Computed values

| compound | symmetry | case | theory | result | experimental value |
|---|---|---|---|---|---|
| cadmium iron oxide (CdFe2O4) | I41/amd | +4.5% [110]/[001] shear strain | HSE06 | calculated energy band gap 2.9 eV | unstrained CdFe2O4 (Fd-3m): band gap 2.3 eV |
| half-Heusler TiNiSn | F-43m | +2.25% biaxial strain in the (001) plane | SCAN | cell volume per atom 17 Å^3/atom | unstrained TiNiSn (F-43m): volume 17.47 Å³/atom (diffraction) |
| Pb3Eu | P4/mmm | - | PBEsol | magnetic moment per atom 0.0 μB per atom | - |
| NbTaAsP | Imm2 | - | PBE | a 3.390 Å; b lattice parameter 3.416 Å; c lattice constant 11.61 Å; calculated density 9.376 g cm⁻³; mean nearest-neighbour distance 2.564 Å | - |
| VW3S8 | Imm2 | uniaxial strain ε = +1% along [100] | LDA | cell volume per atom 17 Å^3/atom | - |
| Ag3Cl2F | I4/mmm | - | revPBE | calculated energy band gap 0.7 eV | - |
| Ni2AsSb | P-6m2 | under 8 GPa | PBEsol+SOC | cell volume per atom 15 Å^3/atom | - |
| ZnCoO2 | P3m1 | in the ferromagnetic phase | PBEsol | largest atomic spin magnetic moment 2.499 Bohr magnetons | - |